NaCaMn2(HPO4)2(PO4) (C2/c): calculated and measured properties

Volume: calculated: r2SCAN+U 11.27 Å³/atom | measured: 11.26 Å³/atom (diffraction)